Computed values

According to DFT (PBEsol), CsKLi2Te2 (P-3m1) (remark: without LO-TO splitting) has a highest zone-center phonon frequency of 268 cm⁻¹.
According to MEAM (force field), PdAl (No. 198) (+1.5% shear strain between [110] and [001]) (remark: without LO-TO splitting) has a highest zone-center phonon frequency of 313 cm⁻¹.
According to hybrid DFT (HSE06), PdCu4Sb (F-43m) (remark: without LO-TO splitting) has a highest zone-center phonon frequency of 311 cm⁻¹.
At the DFT (r2SCAN) level, Sc₂ZnO₄ (No. 160) (remark: without LO-TO splitting) shows a highest zone-center phonon frequency of 662 cm⁻¹.
According to PET-OMat-S (machine-learned potential), CaLaAgS₃ (No. 11) (remark: without LO-TO splitting) has a highest zone-center phonon frequency of 282 cm⁻¹.
According to DFT (PBEsol), InGa₅P₅Sb (No. 156) (-1.2% biaxial strain in the (0001) plane) (remark: without LO-TO splitting) has a highest zone-center phonon frequency of 374 cm⁻¹.
At the SevenNet-l3i5 (machine-learned potential) level, sodium pentasulfide (Na₂S₅) (No. 12) (remark: without LO-TO splitting) shows a highest zone-center phonon frequency of 469 cm⁻¹. When Na2S5 (Pnma) is measured, the highest zone-centre phonon is 488 cm⁻¹ (powder, Raman).
At the hybrid DFT (HSE06) level, Rh₂Al₃ (No. 164) (on the lattice of Pt2Al3) (remark: without LO-TO splitting) shows a highest zone-center phonon frequency of 317 cm⁻¹.
According to DFT (r2SCAN), Nb₁₁Os (No. 71) (at 6 GPa) (remark: without LO-TO splitting) has a highest zone-center phonon frequency of 250 cm⁻¹.
According to DFT (PBEsol), MgWPt₂ (No. 123) (remark: without LO-TO splitting) has a highest zone-center phonon frequency of 282 cm⁻¹.
According to DFT (LDA), PdSe2 (P21/c) (+1% biaxial strain in the (001) plane) (remark: without LO-TO splitting) has a highest zone-center phonon frequency of 236 cm⁻¹. Experimentally, unstrained PdSe2 (orthorhombic puckered pentagonal layered, Pbca) has a highest zone-centre phonon of 271.5 cm⁻¹ (300 K, Raman).
At the DFT (r2SCAN) level, Mg₃Cu₂In (No. 123) (-0.75% biaxial strain in the (001) plane) (remark: doubtful: the k-mesh, or the interpolation on it, may be too coarse; without LO-TO splitting) shows a highest zone-center phonon frequency of 264 cm⁻¹.
At the PBEsol+D3 level, cubic boron arsenide (remark: without LO-TO splitting) shows a highest zone-center phonon frequency of 698 cm⁻¹. Experimentally, it has a highest zone-centre phonon of 697.7 cm⁻¹ (zinc blende, single crystal, Raman spectroscopy).
At the hybrid DFT (HSE06) level, silver aluminium sulfide (AgAlS₂) (No. 156) (-1% biaxial strain in the (10-10) plane) (remark: without LO-TO splitting) shows a highest zone-center phonon frequency of 453 cm⁻¹.
According to DFT (r2SCAN), AuSn (No. 62) (remark: without LO-TO splitting) has a highest zone-center phonon frequency of 144 cm⁻¹.
According to hybrid DFT (HSE06), ordered Mg₀.₂Cd₀.₈O (No. 87) (+1% biaxial strain in the (100) plane) (remark: without LO-TO splitting) has a highest zone-center phonon frequency of 449 cm⁻¹.
According to PET-OMAD-S (machine-learned potential), CaCd₂Zn₂S₅ (No. 160) (remark: without LO-TO splitting) has a highest zone-center phonon frequency of 367 cm⁻¹.
According to hybrid DFT (HSE06), La₄Ag₃Zn (No. 123) (remark: without LO-TO splitting) has a highest zone-center phonon frequency of 117 cm⁻¹.
According to DFT (PBEsol), SrMg₃Ag₂ (No. 191) (remark: without LO-TO splitting) has a highest zone-center phonon frequency of 333 cm⁻¹.
According to DFT (r2SCAN), ordered Si₀.₅Ge₀.₅ (No. 44) (remark: without LO-TO splitting) has a highest zone-center phonon frequency of 486 cm⁻¹. When Si0.5Ge0.5 (diamond-type random alloy, Fd-3m) is measured, the highest zone-centre phonon is 490 cm⁻¹ (film, 300 K, Raman scattering).
According to DFT (r2SCAN), NbRuIrCo (No. 47) (+1.6% biaxial strain in the (001) plane) (remark: without LO-TO splitting) has a highest zone-center phonon frequency of 196 cm⁻¹.
According to rVV10, Bi₄O₂S₂TeSe (No. 8) (remark: without LO-TO splitting) has a highest zone-center phonon frequency of 495 cm⁻¹.
According to PET-OMAD-S (machine-learned potential), RbBeSb (No. 187) (remark: without LO-TO splitting) has a highest zone-center phonon frequency of 484 cm⁻¹.
According to PET-OMat-S (machine-learned potential), HfNbO₄ (No. 109) (remark: without LO-TO splitting) has a highest zone-center phonon frequency of 714 cm⁻¹.
According to DFT (PBEsol), SrCu2O3 (Pmmn) (remark: without LO-TO splitting) has a highest zone-center phonon frequency of 620 cm⁻¹.
At the DFT (r2SCAN) level, ordered Zn₀.₅Cd₀.₅P₂ (No. 7) (+1.5% shear strain between [010] and [001]) (remark: without LO-TO splitting) shows a highest zone-center phonon frequency of 469 cm⁻¹.
According to DFT (r2SCAN), PtCu3 (Pm-3m) (remark: without LO-TO splitting) has a highest zone-center phonon frequency of 237 cm⁻¹.
At the DFT (PBEsol) level, ScGaAlN₃ (No. 44) (remark: without LO-TO splitting) shows a highest zone-center phonon frequency of 633 cm⁻¹.
According to r²SCAN+D3(BJ), Li₂TeIBr₅ (No. 8) (+2% uniaxial strain along [100]) (remark: without LO-TO splitting) has a highest zone-center phonon frequency of 271 cm⁻¹.
At the DFT (PBEsol) level, Ag₂In₂Se₃S (No. 6) (+1% uniaxial strain along [010]) (remark: without LO-TO splitting) shows a highest zone-center phonon frequency of 331 cm⁻¹.
At the DFT (PBEsol) level, lanthana (La₂O₃) (No. 167) (remark: without LO-TO splitting) shows a highest zone-center phonon frequency of 509 cm⁻¹. As measured, La2O3 (P-3m1) has a highest zone-centre phonon of 408 cm⁻¹ (single crystal, Raman spectroscopy).
At the DFT (r2SCAN) level, Ca₃GaO (No. 221) (remark: without LO-TO splitting) shows a highest zone-center phonon frequency of 306 cm⁻¹.